TmNiSb (F-43m): calculated and measured properties

Volume
- calculated, PET-OMat-S (machine-learned potential): 20.74 Å³/atom
- calculated, PBE: 20.8 Å³/atom
- calculated, PBEsol: 20.44 Å³/atom
- calculated, r²SCAN: 20.32 Å³/atom
- calculated, r2SCAN+rVV10: 20.13 Å³/atom
- lab: 20.26 Å³/atom (diffraction)